[GFN1-xTB (tight binding)] Ge3Si5 in No. 38 (remark: without LO-TO splitting): highest optical phonon frequency at Γ = 435 1/cm
[PET-OMat-S (machine-learned potential)] NaSr2SiI in No. 99, ε_[001] = -2%, uniaxial (remark: without LO-TO splitting): highest optical phonon frequency at Γ = 277 1/cm
[GFN1-xTB (tight binding)] Ga4PAs3 in No. 38, biaxial ε∥ = -3%, (001) plane: strain energy = 12.78 meV per atom, direction-averaged in-plane stress σip (positive for tension) = -3.003 GPa
[rSCAN] SrPbTi2S6 in No. 123: average DOS within approximately ±0.2 eV of the Fermi level = 0.221 states/eV per atom
[DFT (PBEsol)] Cu2InGaO4 in No. 10: average nearest-neighbor distance at the 6-coordinate Ga site = 2.023 angstrom
[DFT (PBE)] ZnSiN2 in P3m1, +0.75% shear strain between [11-20] and [1-100]: avg. NN distance rNN = 1.794 angstrom, min. Zn–1NN distance = 1.955 angstrom, first-shell Zn bond distance (max.) = 2.118 angstrom
[DFT (PBE)] Ti3Nb3C4 in No. 156, using the Ti3V3C4 cell parameters: average DOS within approximately ±0.2 eV of the Fermi level = 0.468 states/eV per atom
[DFT (r2SCAN)] Pt2IrNiSi4 in No. 6: N(EF) = 0.228 states/eV per atom
[WC] BiSbTe3, freestanding sheet: CBM depth below vacuum = 4.40 eV
[DFT (PBE)] Ba2ZrTiO6 in Fm-3m, +1% uniaxial strain along [001] (remark: doubtful: it includes the strain energy of another functional's geometry): strain energy = -1.215 meV per atom
[MACE-MPA-0 (machine-learned potential)] chalcopyrite CuGaSe2 in I-42d, +1.2% biaxial strain in the (001) plane: strain energy = 1.374 meV per atom, direction-averaged in-plane stress σip (positive for tension) = 0.799 GPa
[SevenNet-l3i5 (machine-learned potential)] ScGaO3 in No. 155: average volume per atom = 11.0 A^3/atom
[PBE+D2] TiSiC2 in No. 156, biaxial ε∥ = +0.75%, (0001) plane: hole effective mass (harmonic mean over directions) = 0.391 mₑ, strain energy = 1.313 meV per atom, direction-averaged in-plane stress σip (positive for tension) = 2.604 GPa
[DFT (PBEsol)] CuAuO2 in No. 166, at a pressure of 6 GPa: average DOS within approximately ±0.2 eV of the Fermi level = 0.891 states/eV per atom, Fermi velocity averaged over the Fermi surface = 2.761 10⁵ m/s
[MACE-MPA-0 (machine-learned potential)] SnSi2Ge3 in No. 44: VRH shear modulus G = 30.58 GPa, Young's modulus (Voigt–Reuss–Hill average) = 79.20 GPa, Hill-averaged Poisson ratio = 0.295, hardness (Vickers, empirical estimate) = 4.618 GPa, isotropic aggregate VP = 4.802 km/s, polycrystalline transverse sound velocity = 2.590 km/s
[MACE-MPA-0 (machine-learned potential)] CdMnTe2 in No. 123 (remark: not the ground state): average volume per atom = 27.0 A^3/atom
[revPBE] Pt3Ag in No. 221, using the Pt3Sn cell parameters: average DOS within approximately ±0.2 eV of the Fermi level = 0.991 states/eV per atom, Fermi velocity averaged over the Fermi surface = 3.979 10⁵ m/s
[DFT (PBEsol)] Li3PO4 in No. 31, using the Li3VO4 cell parameters: frequency of the lowest Γ-point optical mode (negative values denote imaginary frequencies) = 148.9 1/cm, mean electronic dielectric constant ε∞ = 2.517, static refractive index n(0) averaged over directions = 1.587 [measured: unstrained Li3PO4 (Pmn21): refractive index = 1.55 (at 589 nm, least principal value, optical mineralogy)]
[MACE-MPA-0 (machine-learned potential)] Pt10AuAlP2 in No. 47, biaxial ε∥ = +2.25%, (001) plane: strain energy = 8.972 meV per atom, direction-averaged in-plane stress σip (positive for tension) = 3.884 GPa
[r²SCAN+D3(BJ)-ATM] ZrTi3O8 in No. 8 (remark: doubtful): hole effective mass (harmonic mean over directions) = 4.438 mₑ
[vdW-DF] TiCuSb in No. 194, using the TiCuBi cell parameters: magnetic moment = 0.35 μB/atom
[RPBE] Ga3AlN4 in No. 6, biaxial ε∥ = -3%, (001) plane: computed minimum direct band gap = 2.506 eV [measured: Ga3AlN4 (alloy, P63mc): band gap = 3.95 eV (film, 106 nm, 300 K, spectroscopic ellipsometry)]
[PBE+D3(BJ)] 1T-HfSe2, (0001) in-plane biaxial strain of +1.5%, no out-of-plane cell relaxation: frequency of the lowest Γ-point optical mode (negative values denote imaginary frequencies) = 99.06 1/cm
[DFT (PBE)] LiCrF4 in No. 141: heat of formation = -2.57 eV per atom